Simulation summary

AuCa2Si (Fm-3m, cubic)
functional: HSE06
remark: without LO-TO splitting
highest zone-center phonon: 216 cm-1

In4P3Sb (R3m), on the lattice of In4As3Sb
functional: r²SCAN
remark: without LO-TO splitting
highest zone-center phonon: 297 cm-1

L21 AlCo2Ta, uniaxial [110] strain of -2.25%
functional: r²SCAN
remark: without LO-TO splitting
highest zone-center phonon: 348 cm-1

Ga6AuLa (P4/mmm, tetragonal), under 20 GPa pressure
functional: PBEsol
remark: without LO-TO splitting
highest zone-center phonon: 327 cm-1

SC16 GaAs, +2.25% (111) biaxial strain
functional: PBEsol
remark: doubtful: differences from other cells or methods may come from unequal k-meshes, smearings or other settings; without LO-TO splitting
highest zone-center phonon: 241 cm-1
lab value: unstrained GaAs (F-43m): highest zone-centre phonon = 268.2 cm⁻¹ (far-infrared ellipsometry)

Hg2SeTe (P3m1, trigonal), uniaxial [1-100] strain of +1.5%
functional: r²SCAN
remark: without LO-TO splitting
highest zone-center phonon: 167 cm-1

Mo3WTa2 (P4/mmm, tetragonal)
functional: PET-OMat-S (machine-learned potential)
remark: without LO-TO splitting
highest zone-center phonon: 244 cm-1

ZnMgRb2STe2 (Cm, monoclinic)
functional: PET-OMAD-S (machine-learned potential)
remark: without LO-TO splitting
highest zone-center phonon: 387 cm-1

InAu2Ag (P4/mmm, tetragonal)
functional: PET-OMAD-S (machine-learned potential)
remark: doubtful: it relaxed to a cell whose proportions differ from the given one's by over 8%; without LO-TO splitting
highest zone-center phonon: 145 cm-1

Ag4S3O3 (P1, triclinic), -2% (100) biaxial strain
functional: r²SCAN
remark: without LO-TO splitting
highest zone-center phonon: 529 cm-1

AlNi2Mo (P4/mmm, tetragonal), [110], [001] shear strain component = +1.5%
functional: PET-OMat-S (machine-learned potential)
remark: without LO-TO splitting
highest zone-center phonon: 325 cm-1

In2Al5P3As4 (R3m), -4.5% uniaxial strain along [0001]
functional: PBEsol
remark: without LO-TO splitting
highest zone-center phonon: 464 cm-1